{"compound": "CuF₃ (copper(III) fluoride)", "space_group": "C2/m", "method": "rSCAN", "magnetic moment per atom [μB/atom]": 0.50}
{"compound": "Al₄PtNiCo₂", "space_group": "Pmm2", "method": "DFT-PBEsol", "magnetic moment per atom [μB/atom]": 0.14}
{"compound": "GaPdRhNi", "space_group": "F4̄3m", "system": "(001) biaxial strain, ε = -1%", "method": "TM", "magnetic moment per atom [μB/atom]": 0.24}
{"compound": "Pb₂RuLiO₆", "space_group": "R3", "method": "DFT-PBEsol", "remark": "doubtful: two programs disagree under PBEsol", "magnetic moment per atom [μB/atom]": 0.06}
{"compound": "MnMgSe₂", "space_group": "P4̄m2", "system": "(001) biaxial strain, ε = +1%", "method": "TASK", "magnetic moment per atom [μB/atom]": 1.25}
{"compound": "KAgCrO3", "space_group": "Cmcm", "method": "DFT-r2SCAN", "magnetic moment per atom [μB/atom]": 0.00}
{"compound": "SnCo₂Ti", "space_group": "P4/mmm", "system": "(001) biaxial strain, ε = +1%", "method": "DFT (LDA)", "magnetic moment per atom [μB/atom]": 0.32, "measured": "unstrained SnCo2Ti (full Heusler, Fm-3m): saturation moment per atom 0.49 μB"}
{"compound": "Pd₂Ni₄Fe₆Mn₃", "space_group": "P1̄", "system": "same cell size and shape as Mn₃Fe₆Co₂Ni₄", "method": "DFT-r2SCAN", "magnetic moment per atom [μB/atom]": 2.05}
{"compound": "MnCdSe₂", "space_group": "Cm", "system": "(001) biaxial strain, ε = -0.8%", "method": "DFT-PBEsol", "magnetic moment per atom [μB/atom]": 0.00}
{"compound": "Rb2Mn3O4", "space_group": "C2/c", "method": "DFT-r2SCAN", "magnetic moment per atom [μB/atom]": 0.00}
{"compound": "FeCo", "space_group": "Cmme", "method": "DFT-PBEsol", "magnetic moment per atom [μB/atom]": 2.09, "measured": "FeCo (phase not stated): saturation moment per atom 2.4 μB (293 K)"}
{"compound": "Al₃Fe₄Mn", "space_group": "P4/mmm", "system": "+1% [001] uniaxial strain", "method": "DFT (LDA)", "remark": "doubtful", "magnetic moment per atom [μB/atom]": 0.09}
{"compound": "MnAlGe (manganese aluminum germanide)", "space_group": "Pmmn", "system": "moments aligned ↑↑↓↓", "method": "DFT-PBEsol", "magnetic moment per atom [μB/atom]": 0.00, "measured": "MnAlGe (P4/nmm): net moment 0.567 μB/atom (extrapolated to 0 K, by magnetisation measurements, on a single crystal)"}
{"compound": "W2MnPtNi2", "space_group": "P4mm", "system": "+0.8% biaxial strain in the (100) plane", "method": "DFT-HSE06", "magnetic moment per atom [μB/atom]": 0.00}
{"compound": "half-Heusler BiNiEr", "method": "HSEsol", "magnetic moment per atom [μB/atom]": 1.00}
{"compound": "Ru₄Fe₃Si", "space_group": "I4/mmm", "method": "DFT-PBEsol", "magnetic moment per atom [μB/atom]": 0.00}
{"compound": "NiPd2Fe", "space_group": "P4/mmm", "system": "+2% biaxial strain in the (001) plane", "method": "WC", "magnetic moment per atom [μB/atom]": 1.14}
{"compound": "CoPuC₂", "space_group": "Amm2", "system": "(001) biaxial strain, ε = +2.25%", "method": "PBEsol+SOC", "magnetic moment per atom [μB/atom]": 1.07}
{"compound": "PtCoFe", "space_group": "Pnma", "method": "MS1", "magnetic moment per atom [μB/atom]": 1.68}
{"compound": "CrV₂C₆", "space_group": "P6/mmm", "system": "same cell size and shape as V₂CrB₆", "method": "TM", "magnetic moment per atom [μB/atom]": 0.32}
{"compound": "CoRu₃MoTi₃", "space_group": "P4mm", "system": "(100) biaxial strain, ε = +3%", "method": "PBEsol+SOC", "magnetic moment per atom [μB/atom]": 0.17}
{"compound": "GaCo₃", "space_group": "I4/mmm", "system": "same cell size and shape as Rh₃Ga", "method": "DFT (LDA)", "magnetic moment per atom [μB/atom]": 1.02}
{"compound": "PbCuDy", "space_group": "F4̄3m", "method": "PBEsol+SOC", "magnetic moment per atom [μB/atom]": 1.57}
{"compound": "PtVHfS₆", "space_group": "Cm", "method": "BEEF-vdW", "magnetic moment per atom [μB/atom]": 0.11}
{"compound": "Ga₅Fe", "space_group": "I4/mcm", "method": "DFT-HSE06", "magnetic moment per atom [μB/atom]": 0.38}
{"compound": "Ir₁₃Cr₃", "space_group": "Amm2", "method": "DFT-r2SCAN", "magnetic moment per atom [μB/atom]": 0.34}
{"compound": "Ba2LaRuO6", "space_group": "R-3", "system": "+1% uniaxial strain along [0001]", "method": "DFT-PBEsol", "magnetic moment per atom [μB/atom]": 0.30}
{"compound": "Na2AuCoO4", "space_group": "Pm", "system": "+2% biaxial strain in the (100) plane", "method": "DFT-HSE06", "magnetic moment per atom [μB/atom]": 0.00}
{"compound": "V₃As₂", "space_group": "P4/m", "method": "TM", "magnetic moment per atom [μB/atom]": 0.16}
{"compound": "Mg2Fe3Al", "space_group": "R-3m", "method": "PBEsol+SOC", "magnetic moment per atom [μB/atom]": 0.95}
{"compound": "Ni3Nb2S8", "space_group": "P-3m1", "method": "rVV10", "remark": "not the ground state", "magnetic moment per atom [μB/atom]": 0.27}
{"compound": "BiMnCa₂O₆", "space_group": "C2/m", "system": "-2.4% strain along [010], no Poisson relaxation", "method": "DFT-r2SCAN", "magnetic moment per atom [μB/atom]": 0.32}